How well do first-principles methods describe TiO2 (Pnma)?

Density. Calculations give 4.53 g/cm³ with DFT-r2SCAN. In the lab it is 3.87 g/cm³ (TiO2-R (ramsdellite)).

Volume. Calculations give 9.812 Å³/atom with PET-OMat-S+D3(BJ) (machine-learned potential), 9.606 Å³/atom with DFT-PBEsol, 9.75 Å³/atom with DFT-r2SCAN and 9.672 Å³/atom with r2SCAN+D3(BJ)-ATM. In the lab it is 11.43 Å³/atom (diffraction).